Crystal, Symmetry, Case, Functional, Calculated band gap [eV], measured
ordered InSe0.75S0.25, P3m1, -, HSE06@PBE, 1.07, -
ordered Mg0.5Zn0.5O, P-6m2, -, GW (G₀W₀@LDA), 3.35, "Mg0.5Zn0.5O (alloy): band gap 4.5 eV (film, metastable solid solution)"
RuTaO4, Cmmm, -, HSE03, 0.00, -
VNbS4, -, "sheet, +4% biaxial strain in its plane", GGA-PBEsol, 0.00, -
ordered AlAs0.5P0.5, P-4m2, -, GW (G₀W₀@PBE), 1.95, -
CdZn2S3, P3m1, +1.2% biaxial strain in the (0001) plane, PBE0, 3.11, -
cubic perovskite strontium titanate, -, at a pressure of 6 GPa, PBEsol0, 4.03, "SrTiO3 (cubic perovskite, Pm-3m) at ambient pressure: band gap 3.2 eV"
Y3GeN3O2, Fmm2, "(001) biaxial strain, ε = -0.75%", GGA-PBEsol, 2.21, -
HfZrS2Se2, -, "sheet, biaxially strained in plane by -2%", HSE03, 0.88, -
Pd3Cu3Ge2, R-3m, at 4 GPa, GGA-PBEsol, 0.00, -
ordered Hf0.5Zr0.5O2, P-4m2, -, GGA-PBE, 4.26, -
cubic perovskite cesium germanium bromide, -, at a pressure of 0.5 GPa, GGA-PBE, 0.66, -
ordered Sn0.125Si0.875C, Cm, at a pressure of 9 GPa, HSE06@PBE, 2.50, -
lanthanum scandate (LaScO3), C2/m, at a pressure of 9 GPa, LDA, 3.58, LaScO3 (Pnma) at ambient pressure: band gap 6.0 eV (onset of optical conductivity)
1T-SnSe2, P-3m1, +1.5% uniaxial strain along [1-100], PBE+D3(BJ), 0.24, unstrained SnSe2 (P-3m1): band gap 1.05 eV (approximate value)
Li2PdH4, I4/mmm, "(001) biaxial strain, ε = +1.5%", HSE06@PBE, 2.41, -